MgIn2SnAs4 [I-42m], at 1 GPa
functional: GGA-PBEsol
remark: without LO-TO splitting
highest-frequency Γ mode without LO–TO splitting: 296 cm-1

TiAg4S4 [I-42m, #121]
functional: GGA-PBEsol
atomic volume: 20.9 A^3/atom

SbF3 [Ama2]
functional: r²SCAN
calculated direct band gap: 5.331 eV

CaSrBa2 [Pmmm, #47]
functional: r²SCAN
formation energy per atom: 0.02 eV per atom

TaNbCu3Al3 [P4mm], -3% biaxial strain in the (001) plane
functional: mBEEF
atomic volume: 14.0 A^3/atom

Al2In3Sb3As2 [R3m, #160]
functional: r²SCAN
remark: without LO-TO splitting
highest-frequency Γ mode without LO–TO splitting: 347 cm-1

Al2Ga3BP6 [P3m1, #156]
functional: HSE
calculated direct band gap: 1.502 eV

Al4GaPAs4 [Imm2, #44]
functional: DFT-LDA
formation energy per atom: -0.48 eV per atom

Al3GaO6 [Pc], +2% uniaxial strain along [010], other dimensions held
functional: HISS
calculated band gap: 7.30 eV
observed: Al3GaO6 (alloy, R-3c): band gap = 7.88 eV (film, XPS energy-loss onset)

Ga3PAs2 [Imm2, #44], lattice parameters set to In3PAs2 values
functional: HISS
calculated direct band gap: 0.188 eV

rutile tungsten dioxide [P42/mnm, #136], (100) plane strained biaxially by +0.5%
functional: WC
atomic volume: 11.1 A^3/atom
observed: unstrained WO2 (P21/c): volume = 11.09 Å³/atom (diffraction)

TiSi2C3 [I-4m2, #119], +0.75% uniaxial strain parallel to [001]
functional: r²SCAN
unit-cell edge length a: 3.145 Å
cell parameter along the c axis: 13.71 Å
theoretical density: 3.430 g/cc
mean nearest-neighbor separation: 1.920 Å
shortest bond length from Ti to its first coordination sphere: 2.026 Å
longest Ti–X distance (X = first-shell neighbor): 2.026 Å